DFT results

Formula & Symmetry & experiment & Method & Result \\
\hline
Ca5P8 & C2/m & - & r2SCAN & ΔH$_{f}$ -1.08 eV/atom \\
NiSbO4 & Cmmm & - & r2SCAN & theoretical density 6.48 g/cm3; energy above the lowest-energy combination of other phases 82 meV per atom; E$_{coh}$ per atom 4.38 eV/atom; density of states at the Fermi level 0.23 per eV per atom \\
Ba2SbBSe5 & C2 & - & r2SCAN+rVV10 & volume per atom 31.5 Å³/atom \\
AgCO$_{3}$ & Pmn2$_{1}$, orthorhombic & - & rev-vdW-DF2 & net magnetization 0.00 μB/atom \\
fergusonite yttrium orthoniobate & - & band gap 4.1 eV (powder, absorption edge and luminescence excitation) & PBEsol & computed direct gap E$_{g}$^dir 3.74 eV \\
LiZn$_{2}$BO$_{4}$ & Pc, monoclinic & - & HSE06 & computed bandgap 4.77 eV \\
Cs$_{3}$FeO$_{4}$ & Cmm2, orthorhombic & - & r2SCAN+U & theoretical density 2.33 g/cm3; energy above the lowest-energy combination of other phases 117 meV per atom \\
CsAgF$_{3}$ & I4/mcm, tetragonal & - & r2SCAN & degree of spin polarisation of a current flowing in the best direction 0.0 %; maximum altermagnetic spin splitting 0.00 eV; average AM spin splitting 0.000 eV \\